GaKS₆Si₂ [P1, no. 1]; DFT-HSE06; calculated E_g (direct) 4.49 eV; bandgap calculated with spin–orbit coupling (SOC) 4.40 eV; ρ 2.51 g/cc; energy relative to the most stable decomposition products 16 meV/atom
LuN₂Sc [R-3m, no. 166]; DFT-HSE06; calculated E_g (direct) 1.75 eV
Cd₃Cl₈Na₂ [R-3m, no. 166]; DFT-HSE06; calculated E_g (direct) 5.09 eV
Na₂RbSbSe₄ [I-42m, no. 121]; HSEsol; calculated E_g (direct) 2.57 eV; bandgap calculated with spin–orbit coupling (SOC) 2.51 eV; ρ 3.76 g/cc; energy relative to the most stable decomposition products -4 meV/atom
rock-salt barium selenide [Fm-3m, no. 225]; DFT-r2SCAN; calculated E_g (direct) 2.60 eV; vs lab value: smallest direct gap = 3.66 eV (NaCl structure, 2 K, at X)
elpasolite Br₆Cs₂NaY; DFT-HSE06; calculated E_g (direct) 5.45 eV; bandgap calculated with spin–orbit coupling (SOC) 5.33 eV
Cd₃MgS₄ [P-43m, no. 215]; DFT-HSE06; calculated E_g (direct) 2.65 eV; bandgap calculated with spin–orbit coupling (SOC) 2.63 eV; ρ 4.11 g/cc; energy relative to the most stable decomposition products 9 meV/atom
Au2S [Pn-3m]; HSEsol; calculated E_g (direct) 2.69 eV; bandgap calculated with spin–orbit coupling (SOC) 2.24 eV; ρ 9.81 g/cc; energy relative to the most stable decomposition products -25 meV/atom; vs lab value: density = 11 g/cm³ (cubic, 298 K)
GaHgSbTe [R3m, no. 160]; DFT-HSE06; calculated E_g (direct) 0.22 eV
AgAlCd₂S₄ [I-42m, no. 121]; r2SCANh; calculated E_g (direct) 2.51 eV; bandgap calculated with spin–orbit coupling (SOC) 2.45 eV; ρ 4.36 g/cc; energy relative to the most stable decomposition products 0 meV/atom
K2AgAs [Cmcm]; DFT-HSE06; calculated E_g (direct) 1.88 eV; bandgap calculated with spin–orbit coupling (SOC) 1.72 eV; ρ 3.55 g/cc; energy relative to the most stable decomposition products -37 meV/atom
CoCrO4 [Cmcm]; DFT-HSE06; calculated E_g (direct) 2.73 eV; ρ 4.02 g/cc; energy relative to the most stable decomposition products 80 meV/atom; vs lab value: CoCrO4 (phase not stated): density = 4 g/cm³ (298 K)
yttrium platinum antimonide [F-43m, no. 216]; DFT-HSE06; calculated E_g (direct) 0.88 eV; bandgap calculated with spin–orbit coupling (SOC) 0.65 eV; vs lab value: band gap = 0.16 eV (high-temperature resistivity)
scandium orthophosphate [Pnma, no. 62]; r2SCAN+U; calculated E_g (direct) 5.20 eV
Al5As3Se3 [Pmm2]; DFT-HSE06; calculated E_g (direct) 2.07 eV; bandgap calculated with spin–orbit coupling (SOC) 2.06 eV
Mn₂P₂Ra [I4/mmm, no. 139]; DFT-HSE06; calculated E_g (direct) 1.32 eV
Ba₄Nb₂O₉ [P-6, no. 174]; DFT-r2SCAN; calculated E_g (direct) 3.96 eV
GeO₆Sn₂ [P4₂/mnm, no. 136]; DFT-HSE06; calculated E_g (direct) 2.94 eV; bandgap calculated with spin–orbit coupling (SOC) 2.94 eV
O₈Ta₂VZn₂ [C2/c, no. 15]; DFT-HSE06; calculated E_g (direct) 2.45 eV; ρ 7.51 g/cc; energy relative to the most stable decomposition products 37 meV/atom
Cu2HgGeTe2S2 [Fmm2]; DFT-HSE06; calculated E_g (direct) 0.55 eV
La₃O₆Tl [Cmc2₁, no. 36]; DFT-HSE06; calculated E_g (direct) 3.43 eV; bandgap calculated with spin–orbit coupling (SOC) 3.30 eV; ρ 7.19 g/cc; energy relative to the most stable decomposition products 3 meV/atom
4H-BaMnO3 [P63/mmc]; r2SCAN+U; calculated E_g (direct) 2.22 eV
Ag₂HgSe₂ [C2/m, no. 12]; DFT-HSE06; calculated E_g (direct) 1.83 eV; bandgap calculated with spin–orbit coupling (SOC) 1.19 eV
Cu₂GeS₂Te [Imm2, no. 44]; r2SCAN+rVV10; calculated E_g (direct) 0.51 eV
AgCdInS3 [Cc]; DFT-HSE06; calculated E_g (direct) 1.67 eV; bandgap calculated with spin–orbit coupling (SOC) 1.66 eV
As₄Sr₃ [Fdd2, no. 43]; DFT-HSE06; calculated E_g (direct) 1.40 eV; bandgap calculated with spin–orbit coupling (SOC) 1.12 eV
Ca3Ga2O6 [I4/mmm]; DFT-HSE06; calculated E_g (direct) 4.18 eV; ρ 4.38 g/cc; energy relative to the most stable decomposition products 86 meV/atom
Cd₂SeTe₂Zn [Cc, no. 9]; DFT-HSE06; calculated E_g (direct) 1.61 eV; bandgap calculated with spin–orbit coupling (SOC) 1.38 eV
calcium scandate [Cmcm, no. 63]; DFT-HSE06; calculated E_g (direct) 4.69 eV
Mo₁₂O₄₈Sc₇Ta [P1, no. 1]; DFT-HSE06; calculated E_g (direct) 0.44 eV
CdCl₃H [P2₁/m, no. 11]; DFT-HSE06; calculated E_g (direct) 5.15 eV
Ag₂CdGeS₄ [Pna2₁, no. 33]; DFT-HSE06; calculated E_g (direct) 2.01 eV; bandgap calculated with spin–orbit coupling (SOC) 1.99 eV; vs lab value: band gap = 2.32 eV (UV/vis/NIR diffuse reflectance), band gap = 2.32 eV (orthorhombic, Pna2_1)